Calculated properties

Compound; Symmetry; Case; Functional; Remark; Result; observed
LiRuF6; P312; +2.4% biaxial strain in the (0001) plane, other dimensions held; HSE06; -; net spin moment 0.4 μB per atom; -
CN6O; Pnma; external pressure of 2 GPa; rVV10; without LO-TO splitting; ω_max(Γ) 2190 1/cm; -
Ba2PbV6O18; C222; -; vdW-DF2; doubtful; hole effective mass (harmonic mean over directions) 3.637 m0; -
ordered Mg0.5Cd0.25Zn0.25O; R-3m; external pressure of 5 GPa; LDA; -; cell volume per atom 10 Å³/atom; -
HgSnGaF6; P3; -; rVV10; -; cell volume per atom 15 Å³/atom; -
ordered In0.6Al0.4P0.8As0.2; Imm2; -; PET-OMAD-S (machine-learned potential); without LO-TO splitting; ω_max(Γ) 417 1/cm; -
RbKPdBr4; Pmmm; -; PBEsol+DMFT; -; "largest local d moment surviving at long times in the paramagnet 0.006 Bohr magnetons; largest unscreened (instantaneous) d-shell local moment 0.799 Bohr magnetons"; -
LaAlTe2; Pm; uniaxially strained by -3.6% along [001]; GW (G0W0 from r2SCAN); -; calculated min. direct gap 0.765 eV; -
TiZrSnC; P-6m2; -; HSE06; -; E_form -0.9 eV per atom; -
AuCuAl2Se4; I-4; -; PBEsol; -; minimum optical phonon frequency ω_min at the Γ point (imaginary modes negative) 20.27 1/cm; -
WO3; P21/c; [001], [010] shear strain component = +1.2%; PET-OMat-S (machine-learned potential); without LO-TO splitting; ω_max(Γ) 1010 1/cm; -
MgPb2S2Se; I4/mmm; -; r²SCAN; -; "hole effective mass (harmonic mean over directions) 0.418 m0; median energy of optical transitions 3.861 eV"; -
Al2PSbO8; Cmmm; -; PBEsol; without LO-TO splitting; ω_max(Γ) 878 1/cm; -
SrPbCdO2ICl; Cm; at the lattice parameters of CaPbCdO2ICl; r²SCAN; -; calculated E_gap 3.3 eV; -
BaWF6; P312; -; PET-MAD-S 1.6 (machine-learned potential); -; cell volume per atom 19 Å³/atom; -
MgCdAg2; Fm-3m; -; PBEsol; -; ρ(300 K) 4 μΩ-cm; -
SiGe7; P-4m2; -; AK13; -; calculated E_gap 0.9 eV; -
VWGe4; C2/m; -; PBEsol; -; E_form -0.1 eV per atom; -
Sr4SnP; P4/mmm; -; MS1; -; E_form -0.7 eV per atom; -
Mo2Co3Cu; R-3m; -; r²SCAN; doubtful: the cells may be in different spin or electronic states, so their differences needn't come from the stated change; E_form 0.1 eV per atom; -
CaAg2Ge2; I4/mmm; uniaxially strained by +2% along [110]; HSE06; -; calculated E_gap 0.0 eV; -
L12 CrPd3; -; uniaxially strained by -1% along [001]; r²SCAN; -; net spin moment 0.0 μB per atom; -
Bi3S3O2; I4/mmm; uniaxially strained by +3% along [100]; r2SCAN+D3(BJ); -; "unit-cell parameter c 42.17 Å; ρ_calc 7.573 g/cm3; ⟨dNN⟩ 2.395 Å; distance from oxygen to the closest atom in its first coordination shell 2.318 Å; largest O–ligand distance in the first coordination shell 2.370 Å; average lateral strain -1.024 %"; unstrained Bi3S3O2 (I4/mmm): a = 3.967, c = 41.285 Å (diffraction)
Y2Se3; P-3m1; -; LDA; -; static dielectric constant κ 22; -
FePt2Ni; P4/mmm; -; LDA; -; cell volume per atom 13 Å³/atom; -
CuAlCl4; I-4; -; PBEsol; -; calculated E_gap 2.8 eV; CuAlCl4 (P-42c): optical gap 4.39 eV (powder, diffuse reflectance)
Ga7P3As3Sb; R3m; uniaxially strained by -1.2% along [0001]; PBEsol; -; minimum optical phonon frequency ω_min at the Γ point (imaginary modes negative) 33.03 1/cm; -
ordered W0.5Mo0.5Ru2Rh; Amm2; -; r²SCAN; -; "ρ_calc 13.21 g/cm3; ⟨dNN⟩ 2.669 Å; lattice constant a 4.342 Å; unit-cell parameter b 5.474 Å; unit-cell parameter c 9.414 Å; mean bond length between the Rh site and its 12 nearest neighbours 2.711 Å"; -
AuIn3Sb2Te2; P-4m2; at the lattice parameters of AgIn3Sb2Te2; r²SCAN; without LO-TO splitting; ω_max(Γ) 178 1/cm; -
Cs2CaO2; P-3m1; -; PBEsol; -; E_form -1.8 eV per atom; -
MnFe2Si; Fm-3m; -; r2SCAN+SOC; -; net spin moment 0.8 μB per atom; saturation moment per atom 0.65 μB (magnetization)
CrNiSe2; P-31m; at the lattice parameters of TiCrSe2; PBEsol; -; "⟨dNN⟩ 2.563 Å; mean bond length between the Ni site and its 6 nearest neighbours 2.565 Å"; -